Calculated properties

compound; symmetry; functional; result; measured
hilgardite-type Ca2B5O9Br; -; hybrid DFT (HSE06); calculated band gap 6.98 eV; -
monoclinic CuV; P21/m; DFT (r2SCAN); energy of formation 0.06 eV per atom; -
orthorhombic Ir6Rh5V; Immm; DFT (r2SCAN); volume 13.9 Å³ per atom; -
TiCl4; P21/c; r2SCAN+rVV10; elastic constant (C46) -0.5 GPa; -
Cu6GaAl; Pmm2; DFT (r2SCAN); "quadrupole coupling size (Al) 0.383 MHz; highest NQR line (Al) 0.104 MHz"; -
hexagonal Mn6ZrGe6; P6/mmm; DFT (r2SCAN); volume 14.1 Å³ per atom; volume = 14.27 Å³/atom (diffraction)
orthorhombic SnNa2Cs3P3; Cmce; r2SCAN+rVV10; "electrons per atom (filled shells, Cs 5p) 5.9; band centre from the valence band top (filled shells, Cs 5p) -9.40 eV; electrons per atom (filled shells, Sn 5s) 1.3; band centre from the valence band top (filled shells, Sn 5s) -7.53 eV; electrons per atom (filled shells, Sn 5p) 2.3; electrons per atom (filled shells, P 3p) 4.4"; -
orthorhombic Mn2GeS4; Pnma; DFT (r2SCAN); "gap slope with pressure -49.6 meV/GPa; calculated gap slope with log volume 2.92 eV; calculated least direct gap slope with log volume 3.10 eV; log moment slope with log volume 0.18; hydrostatic bulk modulus 59.0 GPa"; -
monoclinic ThNa3F7; Cm; r2SCAN shifted to the HSE06 gap with spin–orbit coupling; "refractive index at long wavelengths 1.40; electronic permittivity 1.97; refractive index at 589 nm 1.41; birefringence at long wavelengths 0.010; birefringence at 589 nm 0.011; Abbe number 86"; -
cubic Ca4As2Te; Fd-3m; r2SCAN+rVV10; "mean Bader basin volume (Ca) 16.8 Å³; mean Bader basin volume (As) 51.8 Å³; mean Bader basin volume (Te) 72.4 Å³"; -
C4H4BaO6; P212121; r2SCAN+rVV10; "electrons per atom (filled shells, O 2p) 4.8; band centre from the valence band top (filled shells, O 2p) -3.01 eV"; -
tetragonal P4O6S4; I-4c2; r2SCAN+rVV10; mean electron mass 1.00 electron masses; -